When the (10-11) surface of Ra2SiO4 in P-3m1 is calculated with r2SCAN meta-GGA (remark: perhaps lowered by a distortion), the surface energy per unit area is 0.7 J/m^2. We ran r2SCAN meta-GGA on the (100) facet of Er2SiO4Se in Pbcm, No. 57 (different surface termination) and found that its surface energy per unit area is 0.8 J/m^2. When ThSiO4 in P21/c is calculated with r2SCAN meta-GGA, the volume is 12 Å³/atom. In the lab, ThSiO4 (P21/c) shows a volume of 12.34 Å³/atom (100 K, diffraction). When Pb6Bi4SnTe11Se2 in P-1, No. 2 (temperature: 600, bands: hse06, doping: 19) is calculated with Boltzmann transport in two models of scattering (r²SCAN's bands fitted to HSE06's, with spin-orbit coupling), the two-signed thermopower at 600 K is -164 uV/K. When alpha-NF3 is calculated with r²SCAN+rVV10, the volume is 13 Å³/atom. We ran r²SCAN, from the optical spectrum on TaNbRe2 in Fm-3m, No. 225 and found that its conduction-electron plasma energy is 5.02 eV. When MgSnSb2 in I-42d, No. 122 (temperature: 300) is calculated with r2SCAN meta-GGA, the κ_L along c at 300 K (r2SCAN-BTE) is 9.99 W m-1 K-1. We ran r²SCAN+rVV10 on Ba2Ge4Te3Se7 in Cc, No. 9 and found that its BTE-calculated LTC along the a axis at 300 K using r2SCAN is 0.27 W m-1 K-1, its r2SCAN lattice thermal conductivity κ_L in the b direction at 300 K from the phonon Boltzmann equation is 0.28 W m-1 K-1, its κ_L along c at 300 K (r2SCAN-BTE) is 0.26 W m-1 K-1, its κ-weighted median phonon MFP (r2SCAN, BTE, 300 K) is 7.7 nm, its isotope-pure κ_ph at T = 300 K, averaged over directions (BTE, r2SCAN) is 0.27 W m-1 K-1 and its Γ_4ph/Γ_total of heat-carrying phonons at 300 K (r2SCAN, BTE) is 23.5 %. When TiSi15C16 in P3m1, No. 156 is calculated with HSE06 hybrid DFT, the mass per unit volume is 3.28 g cm⁻³ and the energy above the convex hull of competing phases is 79 meV/atom. We ran r²SCAN+rVV10 on AlNOF4 in Pbcm and found that its volume is 11 Å³/atom. We ran r2SCAN meta-GGA on Ta4V2C in Fd-3m, No. 227 (remark: the magnetic order is undecided) and found that its site magnetic moment (max.) is 0.64 Bohr magnetons, its magnetization is 0.00 T, its abs((N_↑ − N_↓)/(N_↑ + N_↓)) at E_F is 0.00 % and its energy change from FM to the most stable non-FM ordering is -3 meV per magnetic atom. We ran r²SCAN+rVV10 on InGaSb2 in I-42d and found that its net magnetization is 0.0 μB/atom. We ran r2SCAN meta-GGA on KMg2ScSe2S2 in P-3m1 and found that its theoretical energy band gap is 2.2 eV. We ran DFT (PBEsol) on TiMo2Ge in Fm-3m and found that its volume is 15 Å³/atom. When Au3Cr7O12 in P-31m, No. 162 is calculated with r²SCAN+U, the net magnetization is 0.0 μB/atom. When BiMgO3 in R3 is calculated with r2SCAN meta-GGA, the formation enthalpy is -1.8 eV atom⁻¹.